HSE06@PBE predicts that orthorhombic perovskite magnesium metagermanate (+1% biaxial strain in the (001) plane) has a calculated lowest direct bandgap of 4.524 eV. Measurements on unstrained MgGeO3 (Pbca) find an optical gap of 5.68 eV (polycrystal, 295 K, diffuse reflectance).

HSE06 predicts that SiPI in Ima2, No. 46 has a calculated lowest direct bandgap of 1.372 eV.

LDA predicts that SnZrBa2O6 in P4/mmm, No. 123 has a calculated lowest direct bandgap of 2.150 eV. Measurements on BaZr0.5Sn0.5O3 (alloy, Pm-3m) find a band gap of 4.2 eV (UV-vis diffuse reflectance at room temperature).

MS2 gives an atomically thin sheet of Sb2SeTe2 a calculated lowest direct bandgap of 0.924 eV.

HSE06 gives ordered AlSe0.5S0.5 in P-6m2, No. 187 a calculated lowest direct bandgap of 3.201 eV.

PBE gives Cd2Y2KCsN4 in I-42m, No. 121 a calculated lowest direct bandgap of 1.170 eV.

PBEsol gives GaInCu2Te4 in I-4, No. 82 a calculated lowest direct bandgap of 0.228 eV. Experimentally, GaInCu2Te4 (alloy, I-42d) has a band gap of 1.27 eV (film, optical absorption).

LDA gives silver tantalate (AgTaO3) in R-3c, No. 167 (+0.75% uniaxial strain along [0001]) a calculated lowest direct bandgap of 1.754 eV.

HSE06@PBE predicts that GaAl3N4 in P-4m2 (-2.4% biaxial strain in the (110) plane) has a calculated lowest direct bandgap of 4.530 eV. Measurements on Al0.75Ga0.25N (alloy, wurtzite, P63mc) find a band gap of 5.25 eV (film, 300 K, deep-UV photoluminescence).

LAK predicts that ordered PbS0.5Se0.5 in R-3m, No. 166 (at 1.5 GPa) has a calculated lowest direct bandgap of 1.131 eV. Measurements on PbS0.5Se0.5 (alloy, Fm-3m) at ambient pressure find a band gap of 0.33 eV (300 K).

PBE gives CsGeI2Br in Pmmm, No. 47 (+1.6% biaxial strain in the (001) plane) a calculated lowest direct bandgap of 1.880 eV.

GW (G₀W₀@PBE) predicts that InSc2YN4 in P4mm, No. 99 (-2.25% biaxial strain in the (001) plane) has a calculated lowest direct bandgap of 1.234 eV.

LDA predicts that HfSi2N4 in Pm (-3% uniaxial strain along [010], other dimensions held) has a calculated lowest direct bandgap of 2.341 eV.

HSE06 predicts that cinnabar-type HgSe in P3221 has a calculated lowest direct bandgap of 1.319 eV. In experiments on HgSe (F-43m), the band gap is 0.0 eV (zero-gap material).

PBE gives MgPb3S4 in R-3m, No. 166 a calculated lowest direct bandgap of 0.622 eV.

HSE06@PBE gives In2Ga3Al3N8 in Pm (+1.12% shear strain between [001] and [010]) a calculated lowest direct bandgap of 2.101 eV.

HSE06@PBE predicts that AlIn2PAs2 in Imm2, No. 44 (+4.5% shear strain between [010] and [001]) has a calculated lowest direct bandgap of 1.206 eV.

HSE03 predicts that ordered InSe0.25S0.75 in Pm, No. 6 (+3.6% shear strain between [001] and [010]) has a calculated lowest direct bandgap of 1.988 eV.

HSE06@PBE predicts that GeSiN2O in Cm, No. 8 has a calculated lowest direct bandgap of 5.336 eV.

GW (G₀W₀@PBE) predicts that Hf2SrBaO6 in P4/mmm, No. 123 has a calculated lowest direct bandgap of 5.446 eV.

MS2 predicts that ordered TlCl0.5Br0.5 in R-3m, No. 166 has a calculated lowest direct bandgap of 2.279 eV.

r²SCAN predicts that an atomically thin sheet of ordered Ge0.5Sn0.5Se2 (+1.6% biaxial strain in its plane) has a calculated lowest direct bandgap of 0.716 eV.

HSE06@PBE gives AlGaAsSb in R3m, No. 160 (-1% biaxial strain in the (10-10) plane) a calculated lowest direct bandgap of 1.017 eV.

PBE predicts that Nb2LiKSe4 in P-3m1, No. 164 has a calculated lowest direct bandgap of 1.340 eV.

PBEsol predicts that Sn3KP3 in Pnma, No. 62 (-2.4% uniaxial strain along [010]) has a calculated lowest direct bandgap of 1.296 eV.

GW (G₀W₀@PBE) gives BiTeF in P63mc, No. 186 a calculated lowest direct bandgap of 1.798 eV.

LDA predicts that Si2N2O in Cmc21 (+2% uniaxial strain along [100], other dimensions held) has a calculated lowest direct bandgap of 4.721 eV.

B3LYP predicts that ScLuSi2O7 in C2, No. 5 (-0.8% biaxial strain in the (010) plane) has a calculated lowest direct bandgap of 7.067 eV.

PBEsol gives AlGaO3 in R3, No. 146 a calculated lowest direct bandgap of 4.095 eV. Measurements on AlGaO3 (alloy, R-3c) find a band gap of 6.45 eV (film, XPS energy-loss onset).

PBE predicts that CdZnMo2O8 in P2 (+1.6% biaxial strain in the (100) plane) has a calculated lowest direct bandgap of 2.264 eV.

HSE06@PBE gives AlTlMg2I8 in Cmmm, No. 65 a calculated lowest direct bandgap of 1.625 eV.

HSE06@PBE predicts that an atomically thin sheet of Ga4In2Se3S3 (+6% uniaxial strain along a shortest lattice vector) has a calculated lowest direct bandgap of 2.415 eV.